DFT results

Al2Cd3La (P6/mmm); rev-vdW-DF2; electronic DOS in a window of about ±0.2 eV centered on the Fermi energy 0.544 states/eV per atom; polycrystalline shear modulus in the Voigt-Reuss-Hill approximation 25.57 GPa; Young's modulus E in the Hill approximation 66.90 GPa; elastic stiffness c11 89.38 GPa; elastic stiffness c12 43.16 GPa; elastic stiffness c13 38.11 GPa
CaSr2SbBr2Cl (P4/mmm); DFT-PBEsol; electron band mass 0.38 m_e
K2AgSbO4 (I-4), -2% biaxial strain in the (001) plane; DFT-HSE06; theoretical bandgap 2.5 eV
RbCs3Fr2H6 (Cm); DFT-r2SCAN; static dielectric constant ε_0 9
grossite (Al4CaO7); DFT-r2SCAN; mean atomic volume 12 Å^3/atom [experiment: volume 12.40 Å³/atom (diffraction)]
Ag4CuRh (Pmmm); DFT-PBEsol; formation energy 0.2 eV/atom
NbZrCN (R3m), on the lattice of VZrCN; PET-OMat-S (machine-learned potential); min. optical phonon freq. at Γ (imag. as negative) 187.5 cm⁻¹
CdLaAsO (P4/nmm), on the lattice of LaZnAsO; DFT-HSE06; min. optical phonon freq. at Γ (imag. as negative) 66.60 cm⁻¹